First-principles data

YMnB<sub>4</sub> [Cmmm]; r2SCAN meta-GGA; magnetization M 0.00 μB/atom
O3-cobalt dioxide; r2SCAN+rVV10; volume per atom 9.8 Å3/atom [observed: CoO2 (Cm): volume 10.12 Å³/atom (diffraction)]
CoHfO<sub>3</sub> [R-3]; r2SCAN+U; ΔE<sub>f</sub> -2.75 eV per atom
CsBeF<sub>3</sub> [Ama2]; r2SCAN0; calculated min. direct gap 10.05 eV; mass per unit volume 3.49 g/cm³; decomposition energy ΔE<sub>d</sub> (compound minus competing phases) 1 meV atom⁻¹
Pb<sub>2</sub>MnSiO<sub>6</sub> [C2/c]; r2SCAN+U; ΔE<sub>f</sub> -2.06 eV per atom
Ca<sub>2</sub>BN<sub>2</sub>(N<sub>3</sub>) [R-3m]; r2SCAN meta-GGA; static dielectric constant 7.5
ZrNbP [Pnma]; r2SCAN meta-GGA; volume per atom 17.1 Å3/atom [observed: volume 17.08 Å³/atom (diffraction)]
FePd10Al [P3m1]; r2SCAN meta-GGA; mass per unit volume 10.86 g/cm³; decomposition energy ΔE<sub>d</sub> (compound minus competing phases) 39 meV atom⁻¹; cohesive energy per atom 4.36 eV per atom; electronic density of states at the Fermi level N(E<sub>F</sub>) 0.92 per eV per atom